Calculated properties

compound & symmetry & system & theory & volume [A^3/atom] & expt. \\
\hline
BiAu3 & #139 & - & HSE06 & 20.4 & - \\
Sn2V & #140 & - & r2SCAN & 20.1 & Sn2V (Fddd): volume = 20.24 Å³/atom (diffraction) \\
NbRuCoIr & F-43m & - & MS-PBEl & 14.3 & - \\
ordered SnMgSe0.5Te1.5 & #156 & - & r²SCAN+rVV10 & 36.7 & - \\
C22H18Cl2N2Pd & #2 & pressurized to 6 GPa & rVV10 & 8.3 & C22H18Cl2N2Pd (P-1) at ambient pressure: volume = 11.11 Å³/atom (200 K, diffraction) \\
BiHgBaK & #216 & - & TPSS & 37.4 & - \\
SnZnY & #194 & - & r2SCAN & 22.5 & - \\
Zn2CuBa & #63 & - & PET-OMat-S (machine-learned potential) & 23.3 & - \\
KAgPtF6 & P312 & +2% biaxial strain in the (0001) plane & OFR2 & 17.1 & - \\
HfBi2N2S2 & #139 & - & MACE-MPA-0 (machine-learned potential) & 18.7 & - \\
Mg5S4Te & I-4 & - & SevenNet-0 (machine-learned potential) & 24.9 & - \\
TaO2 & I41/a & - & r²SCAN+SOC & 11.7 & volume = 11.31 Å³/atom (diffraction) \\
VCo & Pm-3m & +1.5% uniaxial strain along [111] & PET-OMat-S (machine-learned potential) & 12.2 & - \\
Pt7Ir & Fm-3m & - & SevenNet-l3i5 (machine-learned potential) & 15.6 & - \\
simple hexagonal Si & P6/mmm & started as P6/mmm & GFN1-xTB (tight binding) & 16.6 & Si (Fd-3m): volume = 20.02 Å³/atom (298 K, diffraction) \\
Bi2CuNaO2S2 & #115 & - & MACE-MPA-0+D3(BJ) (machine-learned potential) & 16.8 & - \\